Experimentally, ScN (Fm-3m) has a bulk modulus of 221 GPa (powder, synchrotron XRD in a diamond anvil cell to 53.9 GPa).
Q: What does PBEsol give for cubic ScN (Fm-3m) (lattice fixed to that of NbN)?
A: The bulk elastic modulus is 276 GPa.

Q: What does HSE06@PBE give for trigonal Ge2Y2Te5 (P-3m1)?
A: The calculated smallest direct gap is 1.405 eV.

Task: estimate the WC result for Hf2Zr2TiN5 (R-3m).
Answer: DOS within ~0.2 eV of EF 0.364 states/eV per atom

Task: estimate the GFN1-xTB (tight binding) result for trigonal ordered Sn0.25Ge0.75 (P3m1) (-0.5% [0001] uniaxial strain).
Answer: elastic strain energy 0.154 meV per atom and applied uniaxial stress (σ > 0 for tension) -0.401 GPa

Q: What does MACE-MPA-0+D3(BJ) (machine-learned potential) give for monoclinic Al2S3 (Cc) (under biaxial strain of -3% in the (001) plane)?
A: The elastic strain energy is 13.79 meV per atom and the average in-plane stress (tensile positive) is -3.687 GPa.

Experimentally, unstrained AlB2 (hexagonal AlB2-type, P6/mmm) has a highest zone-centre phonon of 980 cm⁻¹ (Raman scattering).
Q: What does WC give for hexagonal AlB2 (P6/mmm) (under biaxial strain of +2.25% in the (10-10) plane) (remark: without LO-TO splitting)?
A: The highest phonon wavenumber at q = 0 (without LO–TO splitting) is 992 1/cm.

Task: estimate the r2SCAN0 result for rock-salt MgS (Fm-3m).
Answer: calculated electronic band gap 4.96 eV

As measured, SbI3 (R-3) has a band gap of 2.3 eV.
Task: estimate the HSE06 result for trigonal SbI3 (P-31m).
Answer: calculated smallest direct gap 2.286 eV